We ran PW91 on aluminum oxide (R3m) and found that its cell volume per atom is 9 A^3/atom. In experiments on Al2O3 (R-3c), the volume is 8.49 Å³/atom (diffraction).